Computed values

We ran r2SCAN+rVV10 on Ge2Ga2Te5 (P-3m1) (-0.5% (0001) biaxial strain) and found that its electronic density of states near the Fermi level (within about 0.2 eV) is 0.345 states/eV per atom and its mean in-plane stress (negative in compression) is -0.455 GPa.
When La2AuCu (Pmc21) is calculated with PBEsol, the volume is 25 Å^3/atom.
When Na2PbI4 (P2/m) is calculated with r²SCAN, the relative energy E_rel (reference: Cmmm ordering) is 38.92 meV per atom.
When In3PAsSb (Pm) (-1.2% uniaxial strain along [100]) is calculated with r²SCAN, the volume is 29 Å^3/atom.
We ran SevenNet-l3i5 (machine-learned potential) on Sr9Te2SeC9 (P-62m) and found that its E_f is -0.6 eV atom⁻¹.
We ran HSE06 on ErZrCo2 (Fm-3m) (+1.5% (110) biaxial strain) and found that its theoretical electronic band gap is 0.0 eV.
We ran r2SCAN+D3(BJ) on face-centered cubic argon (+0.8% (111) biaxial strain) and found that its volume is 38 Å^3/atom.
When Ti2InN (P63/mmc) (+1.5% biaxial strain in the (0001) plane) is calculated with r²SCAN, the electronic density of states near the Fermi level (within about 0.2 eV) is 0.612 states/eV per atom, the E_strain is 4.197 meV per atom and the mean in-plane stress (negative in compression) is 2.833 GPa.
When Zr5W4 (I4/mmm) is calculated with PBEsol, the electronic density of states near the Fermi level (within about 0.2 eV) is 1.108 states/eV per atom.
When NbNi8 (I4/mmm) (+1.5% biaxial strain in the (100) plane, other dimensions held) is calculated with PBEsol, the net magnetic moment μ is 0.1 μ_B/atom.
When Cs2NiRhS4 (P2/c) is calculated with r²SCAN, the a is 7.744 Å, the length of lattice vector b is 7.444 Å, the c is 6.400 Å, the mass density is 5.183 g/cm³, the average nearest-neighbour interatomic distance is 2.626 Å and the lattice angle β of the conventional cell is 105.2 °.
When CrCo8 (I4/mmm) is calculated with SevenNet-0 (machine-learned potential), the volume is 11 Å^3/atom.
We ran SevenNet-l3i5 (machine-learned potential) on Ca2GdIn9 (I4/mmm) and found that its polycrystalline shear modulus in the Voigt-Reuss-Hill approximation is 11.12 GPa, its Hill-averaged Young's modulus is 30.47 GPa, its second-order elastic constant C11 is 55.74 GPa, its second-order elastic constant C12 is 28.29 GPa, its second-order elastic constant C13 is 33.36 GPa and its second-order elastic constant C33 is 49.80 GPa.
When HAlTeO5 (C2/c) is calculated with MACE-MPA-0 (machine-learned potential) (remark: without LO-TO splitting), the maximum zone-center phonon frequency (no LO-TO splitting) is 3634 cm-1.
We ran PBEsol on NaCd2InSe4 (I-42m) and found that its lowest optical-branch frequency at the BZ center (negative for an imaginary mode) is 41.97 cm-1.
When CdCuMg2O4 (Pmm2) is calculated with r2SCAN+rVV10, the volume is 12 Å^3/atom.
We ran optB88-vdW on Cd3SbCl3 (Pm-3m) (lattice parameters set to Cd3SbBr3 values) and found that its incompressibility is 30 GPa.
We ran HSE06 on NaLiTa2S4 (P-3m1) and found that its incompressibility is 91 GPa.
We ran SevenNet-l3i5 (machine-learned potential) on Ta2Au2C (R-3m) and found that its E_f is -0.4 eV atom⁻¹.
When alpha-arsenic telluride (-1.6% (100) biaxial strain) is calculated with r2SCAN+D3(BJ), the volume is 28 Å^3/atom. When unstrained As2Te3 (C2/m) is measured, the volume is 28.47 Å³/atom (diffraction).
We ran TM on Mg3RuPd2Si3 (P-62m) and found that its electronic density of states near the Fermi level (within about 0.2 eV) is 0.439 states/eV per atom.
When yttrium ruthenate (Fd-3m) (under uniaxial strain of -1.5% in the [001] direction, other dimensions fixed) is calculated with PBEsol (remark: doubtful), the E_strain is 2.875 meV per atom and the uniaxial stress (tension positive) is -5.059 GPa.
When Co6PtNi (C2/m) is calculated with BEEF-vdW (remark: doubtful: it includes the strain energy of another functional's geometry), the E_f is 0.0 eV atom⁻¹.
When Pd6NiBi (P4/mmm) is calculated with PBEsol+DMFT, the theoretical electronic band gap is 0.0 eV.